First-principles data

ZrPdPt₇ (space group Fmm2, orthorhombic) by DFT (PBEsol) -> bulk modulus 259 GPa
Sr₂YLuAg₂Se₆ (space group Cm, monoclinic) by PET-MAD-S 1.6 (machine-learned potential) -> formation enthalpy -1.73 eV per atom
BaSrMgMoO6 (space group F-43m) by AM05 -> conduction-band effective mass 1.04 m₀
VMo (space group Fd3̄m, cubic) by WC -> density of electronic states g(E) within roughly 0.2 eV on either side of the Fermi level 0.835 states/eV per atom, avg. Fermi velocity vF 5.389 10⁵ m/s
Sr₂YAgSe₄ (space group P2/m, monoclinic), at p = 2 GPa by vdW-DF-cx -> mean atomic volume 25.9 Å³/atom
LaZnGa₃ (space group I4mm, tetragonal) by rVV10 -> density of electronic states g(E) within roughly 0.2 eV on either side of the Fermi level 0.277 states/eV per atom
Pd2Si (space group P4/nmm) by r2SCAN+SOC -> density of electronic states g(E) within roughly 0.4 eV on either side of the Fermi level 0.160 states/eV per atom
Ba₂NiLi (space group R3m, rhombohedral) by DFT (PBEsol) -> density of electronic states g(E) within roughly 0.2 eV on either side of the Fermi level 1.027 states/eV per atom, avg. Fermi velocity vF 2.414 10⁵ m/s, Hill shear modulus 6.06 GPa, Young's modulus (Voigt–Reuss–Hill average) 15.69 GPa, elastic stiffness constant C11 26.19 GPa, elastic stiffness constant C12 12.22 GPa
ordered Mg₀.₅Zn₀.₅Se₀.₂₅Te₀.₇₅ (space group P4̄m2, tetragonal) by DFT (r2SCAN) -> lowest ω_opt(Γ) (< 0 if imaginary) 43.58 1/cm
Li₃Hg₂In₃Te₈ (space group P4̄, tetragonal) by SevenNet-l3i5 (machine-learned potential) -> elastic stiffness constant C44 15.35 GPa, VRH Poisson's ratio 0.310, polycrystalline longitudinal sound velocity 2.768 km s⁻¹, speed of sound (shear waves, polycrystal) 1.454 km s⁻¹, Debye temperature ΘD from the average sound velocity 148.3 K
H₅NCl₂ (space group Imm2, orthorhombic) by r2SCAN+D4 -> conduction-band effective mass 0.47 m₀
SiC (space group Imm2, orthorhombic) by DFT (PBEsol) (remark: without LO-TO splitting) -> highest Γ-point phonon frequency 910 1/cm; vs experimental value: SiC (3C (zinc blende), F-43m): highest zone-centre phonon 797.5 cm⁻¹ (292 K, FTIR reflectance)
rhombohedral double perovskite Ba₂BiTaO₆, (101̄0) in-plane biaxial strain of +2% by hybrid DFT (HSE06) (remark: doubtful: the cells may differ in a second way, such as a distortion that only some of them made, so their differences needn't come from the stated change) -> computed band-gap energy 3.48 eV; vs experimental value: Ba2BiTaO6 (R-3): band gap 3.2 eV (film, 40 nm, optical absorption)
Li₂CrInO₄ (space group C2/m, monoclinic) by PET-OMat-S (machine-learned potential) -> mean atomic volume 10.4 Å³/atom
InGa2AlSb4 (space group P-42m) by GW (G0W0@r2SCAN) -> computed band-gap energy 0.85 eV
MgHgS2 (space group Pmc21) by MACE-MPA-0 (machine-learned potential) -> mean atomic volume 25.1 Å³/atom
quartz (SiO₂) (space group P3₂21, trigonal) by DFT (r2SCAN) -> computed band-gap energy 6.60 eV; vs experimental value: band gap 9.0 eV (quartz, approximate)
Cu₂CdSnS₂Se₂ (space group C2, monoclinic), (001) in-plane biaxial strain of +1.5% by DFT-LDA -> mean atomic volume 22.0 Å³/atom
Al₃P₂As (space group Imm2, orthorhombic), (001) in-plane biaxial strain of -0.8% by DFT (PBEsol) -> strain energy per atom 1.058 meV atom⁻¹, direction-averaged in-plane stress σip (positive for tension) -0.979 GPa
Ti₂Mo₂N₃ (space group I4/mmm, tetragonal) by OFR2 -> density of electronic states g(E) within roughly 0.2 eV on either side of the Fermi level 0.387 states/eV per atom
Pt₃Au₅ (space group R3̄m, rhombohedral) by hybrid DFT (HSE06) -> mean atomic volume 16.6 Å³/atom
Mg₄PdIn (space group I422, tetragonal) by rMS-RPBEl -> formation enthalpy -0.30 eV per atom
Ca2Pt3Au (space group R-3m) by r2SCAN+rVV10 -> mean atomic volume 19.0 Å³/atom
Ba2SbZnN (space group P4/mmm) by hybrid DFT (HSE06) -> elastic stiffness constant C44 25.65 GPa, VRH Poisson's ratio 0.234, polycrystalline longitudinal sound velocity 3.808 km s⁻¹, speed of sound (shear waves, polycrystal) 2.243 km s⁻¹, Debye temperature ΘD from the average sound velocity 242.8 K